Simulation summary

ScZr3N in Pm-3m, Cr in dilute solid solution | PBEsol | dissolution energy of chromium 1.07 eV | Cr solution enthalpy at saturation 1.12 eV | volume change per Cr solute atom -6.5 Å^3
3C-SiC in F-43m | r2SCAN (remark: without LO-TO splitting) | highest phonon wavenumber at q = 0 (without LO–TO splitting) 799 cm⁻¹; vs experiment: highest zone-centre phonon 797.5 cm⁻¹ (3C (zinc blende), 292 K, FTIR reflectance)
Sr3Ag2In3 in Cmcm | r2SCAN | total magnetic moment per atom 0.00 Bohr magnetons per atom
TaFeP in Pnma, (210) surface, no spin | r2SCAN | specific surface energy 2.41 J m-2
Pd2Au in C2/c | r2SCAN | elastic shear modulus 33 GPa | Young modulus 93 GPa
ZrIn(101) surface in P4/mmm, sites: 1 | RPA, on RPBE's structures | ΔE_H* (RPA) -0.68 eV
beta-CdP2 in P4_32_12, Mn interstitial defect (Mn_i) | r2SCAN | volume change on inserting one Mn atom 30.0 Å^3 | change in total cell magnetisation on addition of one manganese atom 3 μB
Lu2Te3 in Fddd | r2SCAN+rVV10 | elastic shear modulus 27 GPa | Young modulus 66 GPa
LiScSe2 in R-3m | r2SCAN | formation energy -1.83 eV per atom
La2Pd4Al3 in Cmce | r2SCAN+rVV10 | B_0 105 GPa
MnRuP in Pnma | r2SCAN | average volume per atom 13.5 Å3/atom
HgCd2Se2S in Cmc2_1 | r2SCAN+rVV10 | theoretical density 6.21 g cm⁻³ | energy above the convex hull of competing phases 29 meV atom⁻¹ | E_coh per atom 2.53 eV per atom
TiAl3-type TaPd3 | r2SCAN | elastic shear modulus 92 GPa | Young modulus 245 GPa
TaB(041) surface in Cmcm | r2SCAN | specific surface energy 3.65 J m-2
FeB in Cmcm | r2SCAN | formation energy -0.27 eV per atom; vs experiment: FeB (Pnma): formation enthalpy -71.2 kJ/mol (powder, 298 K)
Co2NbSi in Fm-3m | r2SCAN | theoretical band gap 0.00 eV
Sc2Ni3Ge4 in Cmce | r2SCAN | average volume per atom 14.7 Å3/atom
NaSr7Ag8(AsO4)8 in Cm | HSE06 (remark: the magnetic order is undecided) | maximum local moment m_max 0.45 μB | saturation magnetization 0.01 T
Co2MnGa in P4/mmm | r2SCAN | maximum local moment m_max 3.29 μB | saturation magnetization 0.00 T | abs((N_↑ − N_↓)/(N_↑ + N_↓)) at E_F 0.00 % | energy change from FM to the most stable non-FM ordering -32 meV per magnetic atom; vs experiment: Co2MnGa (L21, Fm-3m): ordered moment 3 μB (for Mn), saturation moment per atom 1.01 μB (spontaneous magnetisation at 4.2 or 5 K)
PrH2I in R-3m | r2SCAN+rVV10 | theoretical density 5.60 g cm⁻³ | energy above the convex hull of competing phases -10 meV atom⁻¹
TiSnO4 in Cmmm, neutral vacant O site (VO) | r2SCAN with the RPA's correction | RPA-corrected E_f(V_O) 4.50 eV
Y2Ru2Al in Immm, (001) surface | the study of adsorption in HSE06 (starting from r2SCAN's structures) | H adsorption energy (HSE06) -0.671 eV
Ge2ON2 in Cmc2_1 | r2SCAN for the defects, against the other code's G0W0 band edges | p-type doping limit above the G0W0 VBM 2.37 eV | E_CBM(G0W0) − E_F at the n-type doping limit 0.05 eV
Dy3ZrN4 in Cmmm | r2SCAN+rVV10 (remark: 100% if the elements aren't told apart) | proportion of the equilibrium particle surface occupied by the dominant facet type 67 %